First-principles data

Ca₃Ga₂Si₂ in No. 71 / r²SCAN / volume per atom: 23.5 Å³/atom
Nb₃Co₂Si in No. 227, no spin / r²SCAN / volume per atom: 14.3 Å³/atom
Bi₂GeTe₄ in No. 166 / optB86b-vdW / volume per atom: 32.4 Å³/atom; vs experiment: volume 29.61 Å³/atom (diffraction)
CuAl₅ in No. 123 / r²SCAN / volume per atom: 15.0 Å³/atom
CuZn₂GaS₄ in No. 121 / r²SCAN / volume per atom: 19.1 Å³/atom; vs experiment: volume 19.03 Å³/atom (299 K, diffraction)
CuSbAs₂ in No. 122 / r²SCAN / volume per atom: 24.2 Å³/atom
Cu₂SiSeS₂ in No. 44 / r2SCAN+rVV10 / volume per atom: 18.3 Å³/atom
Hf₃Tc₂In in No. 123 / r²SCAN / volume per atom: 18.8 Å³/atom
Ga₂Si₂O₇ in No. 15 / r²SCAN / volume per atom: 11.0 Å³/atom
Pd₃As in No. 82 / r²SCAN / volume per atom: 15.3 Å³/atom
iron diboride (FeB₂) in No. 62 / r2SCAN+rVV10 / volume per atom: 7.0 Å³/atom; vs experiment: FeB2 (P6/mmm): volume 8.12 Å³/atom (diffraction)
Ag₃TeSe₄ in No. 65 / GGA-PBEsol / volume per atom: 21.2 Å³/atom
Mg2MnF6 in P-31m / r²SCAN / volume per atom: 11.4 Å³/atom
Ba₃MoO₆ in No. 14 / r2SCAN+U / volume per atom: 16.9 Å³/atom
ScRu₂P₂ in No. 139 / r²SCAN / volume per atom: 14.7 Å³/atom
SnSiSe₃ in No. 12 / r2SCAN+rVV10 / volume per atom: 26.5 Å³/atom
Ag₂Ga₂TeS₃ in No. 5 / r2SCAN+rVV10 / volume per atom: 23.1 Å³/atom
Co₄Pd₃ in No. 139 / r²SCAN / volume per atom: 12.7 Å³/atom
ordered In₀.₅Al₀.₅N in No. 33 / HSE / volume per atom: 12.6 Å³/atom
GeS2 in Fdd2 / r²SCAN / volume per atom: 26.8 Å³/atom; vs experiment: volume 24.82 Å³/atom (diffraction)
YCu₂ScTe₄ in No. 10 / PBE0 / volume per atom: 27.6 Å³/atom
Ag₂CuTaTe₄ in No. 111 / HSEsol / volume per atom: 29.9 Å³/atom
LuP3O9 in Cc / r²SCAN / volume per atom: 14.3 Å³/atom; vs experiment: LuP3O9 (R-3): volume 14.67 Å³/atom (100 K, diffraction)
Mg2Ga2Te2S3 in P-3m1 / r2SCAN+rVV10 / volume per atom: 23.9 Å³/atom